Computed values

Calculations on monoclinic W4TaMo3 in No. 6 with EAM (force field) yield a volume of 16.8 Å³/atom.

Calculations on PdPb4 in Ccce with EAM (force field) yield a volume of 28.9 Å³/atom.

With r2SCAN+D3(BJ)-ATM, we obtain for YScTaNbO8 in P2 a volume of 12.0 Å³/atom.

With SevenNet-0 (machine-learned potential), we obtain for matlockite-type YOCl a volume of 17.4 Å³/atom. Experiment gives it a volume of 16.75 Å³/atom (diffraction).

Calculations on trigonal NaCuCl2 in No. 156 with DFT-PBE yield a volume of 24.3 Å³/atom.

Calculations on half-Heusler TiPtSn with DFT-PBEsol yield a volume of 19.4 Å³/atom. As measured, it has a volume of 19.48 Å³/atom (diffraction).

With DFT-PBEsol, we obtain for FeCoSi4 in R-3m a volume of 12.6 Å³/atom.

Calculations on monoclinic ordered Mg0.25Zn0.75O in No. 6 with SevenNet-l3i5 (machine-learned potential) yield a volume of 12.4 Å³/atom.

With PET-OMat-S+D3(BJ) (machine-learned potential), we obtain for orthorhombic SiO2 in No. 33 a volume of 14.4 Å³/atom. When SiO2 (P3121) is measured, the volume is 12.56 Å³/atom (diffraction).

With PBE+D3(BJ), we obtain for rhombohedral Y2GeI2 in No. 166 a volume of 31.7 Å³/atom.

With PET-OMat-S (machine-learned potential), we obtain for monoclinic Co2IrPtNi4Si8 in No. 6 a volume of 12.8 Å³/atom.

With DFT-PBEsol, we obtain for tetragonal RbAgF3 in No. 140 a volume of 16.4 Å³/atom. As measured, RbAgF3 (I4/mcm) has a volume of 16.94 Å³/atom (diffraction).